Computed values

At the EAM (force field) level, MoW (space group Cmmm) ((100) in-plane biaxial strain of -1%) shows a volume of 15.6 Å3/atom.
At the PET-OMat-S (machine-learned potential) level, WC-type NbN shows a volume of 11.1 Å3/atom. Measurements on it find a volume of 10.44 Å³/atom (diffraction).
At the PET-OMat-S (machine-learned potential) level, MnVBiSb (space group P3m1) (at 2 GPa) shows a volume of 21.2 Å3/atom.
At the DFT (PBEsol) level, InSbNAs (space group P3m1) shows a volume of 22.3 Å3/atom.
At the PET-OMat-S (machine-learned potential) level, HgZnCd4Te6 (space group Pm) ([010] axis strained uniaxially by +2.25%) shows a volume of 35.5 Å3/atom.
At the MACE-MPA-0 (machine-learned potential) level, FeBiO3 (space group R3m) shows a volume of 13.7 Å3/atom. As measured, FeBiO3 (R3c) has a volume of 12.48 Å³/atom (diffraction).
At the PET-OMAD-S (machine-learned potential) level, NbTaCu2O6 (space group R3) (P = 6 GPa) shows a volume of 10.6 Å3/atom.
According to PET-OMat-S (machine-learned potential), MoTiC2 (space group R-3m) has a volume of 10.2 Å3/atom.
According to SCAN, NbGe3 (space group Pm-3n) has a volume of 16.7 Å3/atom.
According to MACE-MPA-0 (machine-learned potential), Mg6CoNi2 (space group P2) (+1% biaxial strain in the (001) plane) has a volume of 17.5 Å3/atom.
According to PET-OMat-S (machine-learned potential), Co4RuSi10 (space group C2/m) has a volume of 13.2 Å3/atom.
According to DFT (PBE), NbVHfN3 (space group Imm2) has a volume of 10.5 Å3/atom.
At the PET-OMat-S (machine-learned potential) level, TaGe (space group F-43m) shows a volume of 24.9 Å3/atom.
According to SevenNet-0 (machine-learned potential), PbGe5C2 (space group P3m1) has a volume of 18.2 Å3/atom.
According to DFT (PBEsol), Sn3Ge5 (space group Pm) (P = 1 GPa) has a volume of 26.7 Å3/atom.
According to DFT (PBEsol), WPbO5 (space group Pmm2) (P = 8 GPa) has a volume of 13.9 Å3/atom.
According to DFT (PBEsol), LuLaRu6Si4 (space group P6/mmm) (at 1.5 GPa) has a volume of 15.8 Å3/atom.
At the revPBE+D3(BJ) level, AlScO3 (space group R-3c) shows a volume of 9.5 Å3/atom. Experiment gives AlScO3 (Pnma) a volume of 9.30 Å³/atom (diffraction).
At the DFT (PBEsol) level, Mn2RbKO3 (space group R-3m) (remark: not the ground state) shows a volume of 23.4 Å3/atom.
According to DFT (PBEsol), Nb2SrC2 (space group P2/m) has a volume of 17.0 Å3/atom.
At the DFT (PBE) level, CsRbZrI6 (space group F-43m) shows a volume of 47.1 Å3/atom.
At the r2SCAN+D3(BJ) level, W2SeTe3 (space group P-3m1) (P = 2 GPa) shows a volume of 23.1 Å3/atom.
According to DFT (PBE), InSbSe4 (space group Cmmm) has a volume of 30.1 Å3/atom.
At the DFT (PBE) level, BiZn2 (space group P6/mmm) shows a volume of 21.9 Å3/atom.
According to DFT (PBEsol), Cu4PdLa (space group R3m) (P = 6 GPa) has a volume of 14.8 Å3/atom.
At the DFT (PBEsol) level, SnZnHf4 (space group C2/m) ((001) in-plane biaxial strain of -3%) shows a volume of 19.8 Å3/atom.
According to EAM (force field), AlZr2 (space group I4/mcm) ((001) in-plane biaxial strain of +0.8%) has a volume of 21.5 Å3/atom.
According to PBE+D3(BJ), PtMo2TiS8 (space group P3m1) ((0001) in-plane biaxial strain of +2%) has a volume of 18.2 Å3/atom.
At the CHGNet 0.3.0 (machine-learned potential) level, Cr2CuSe4 (space group Fd-3m) ([001] axis strained uniaxially by +1.6%) shows a volume of 20.2 Å3/atom. When unstrained Cr2CuSe4 (Fd-3m) is measured, the volume is 19.72 Å³/atom (293 K, diffraction).
At the DFT (PBE) level, rock-salt VN (space group Fm-3m) shows a volume of 8.7 Å3/atom. In the lab, VN (Fm-3m) shows a volume of 8.79 Å³/atom (diffraction).
According to DFT (PBEsol), rock-salt CaTe (space group Fm-3m) has a volume of 31.2 Å3/atom. Measurements on CaTe (Fm-3m) find a volume of 31.93 Å³/atom (diffraction).
According to DFT (PBE), GeSn5N8 (space group Pm) ((001) in-plane biaxial strain of +3%) has a volume of 16.7 Å3/atom.